Ba2OP2Sr2 (space group I4/mmm) / PBEsol / cell volume per atom: 27.6 Å³/atom
CaNi4Si6 (space group I-42m) / PBEsol / cell volume per atom: 13.9 Å³/atom
La7Sr (space group Immm) / r²SCAN / cell volume per atom: 39.5 Å³/atom
Hf4Bi3Sb5 (space group Fmm2) / PET-MAD-S 1.6 (machine-learned potential) / cell volume per atom: 25.2 Å³/atom
AsP7Te6 (space group Pm) / rev-vdW-DF2 / cell volume per atom: 23.3 Å³/atom
Cu2HfAs2 (space group P-3m1) / PBEsol / cell volume per atom: 16.7 Å³/atom
CaIrO3-type GeMgO3 / vdW-DF2 / cell volume per atom: 9.9 Å³/atom; vs observed: GeMgO3 (C2/c): volume = 10.88 Å³/atom (293 K, diffraction)
Co3Cu2NiW2 (space group C2) / SevenNet-0 (machine-learned potential) / cell volume per atom: 12.3 Å³/atom
AlLaNbO8Ta (space group P2) / HSE06 / cell volume per atom: 12.1 Å³/atom
Sr4Cd2BiSb3 (space group Cm) / PBEsol / cell volume per atom: 32.9 Å³/atom
Al3FeMn2 (space group P4/mmm) / PBEsol / cell volume per atom: 12.1 Å³/atom
Ge2Se2SnTe (space group Cmc2_1) / r²SCAN / cell volume per atom: 28.5 Å³/atom
LiMg3W2Pd18 (space group I4mm) / PBEsol / cell volume per atom: 14.7 Å³/atom
Ti2Pt2AlSb (space group I-42d) / PBEsol / cell volume per atom: 18.5 Å³/atom
Na2S4SbSc (space group P2/m) / HSE06 / cell volume per atom: 21.5 Å³/atom
CoGaGeRu (space group F-43m) / SevenNet-0 (machine-learned potential) / cell volume per atom: 13.1 Å³/atom
LiNaO4PdZn (space group P2/m) / PBEsol / cell volume per atom: 10.3 Å³/atom
Cd3Hg2S4Te (space group Imm2) / PET-OMat-S (machine-learned potential) / cell volume per atom: 28.3 Å³/atom
Ag6AsPSe8 (space group Pm) / PET-MAD-S 1.6 (machine-learned potential) / cell volume per atom: 24.7 Å³/atom
AlO4W (space group P2_1/c) / r²SCAN / cell volume per atom: 10.1 Å³/atom; vs observed: AlO4W (C2/m): volume = 9.78 Å³/atom (diffraction)
GeN8SiSn2Zn4 (space group Pm) / PET-OMAD-S (machine-learned potential) / cell volume per atom: 12.0 Å³/atom
S2SnTe2Ti (space group Imm2) / PBEsol / cell volume per atom: 26.5 Å³/atom
CeNiZn (space group P-62m) / MACE-MPA-0 (machine-learned potential) / cell volume per atom: 18.5 Å³/atom
Fe6BGe2 (space group P-62m) / WC / cell volume per atom: 11.1 Å³/atom
As2PbTe4 (space group Cm) / rev-vdW-DF2 / cell volume per atom: 29.9 Å³/atom
Cd4S5SeSn4Te2 (space group I4mm) / r²SCAN / cell volume per atom: 25.2 Å³/atom
AlMnV4 (space group P4/mmm) / r²SCAN / cell volume per atom: 13.0 Å³/atom
Ga2MoTi3 (space group P4/mmm) / SevenNet-0 (machine-learned potential) / cell volume per atom: 16.1 Å³/atom
BaF6NiSr (space group P3m1) / r²SCAN / cell volume per atom: 13.5 Å³/atom
HgMgPd2Sr (space group F222) / SevenNet-0 (machine-learned potential) / cell volume per atom: 22.8 Å³/atom
Ca2GaSi (space group Amm2) / PBEsol / cell volume per atom: 24.3 Å³/atom
periclase (MgO) / r²SCAN / cell volume per atom: 9.2 Å³/atom; vs observed: volume = 9.28 Å³/atom (77 K, diffraction)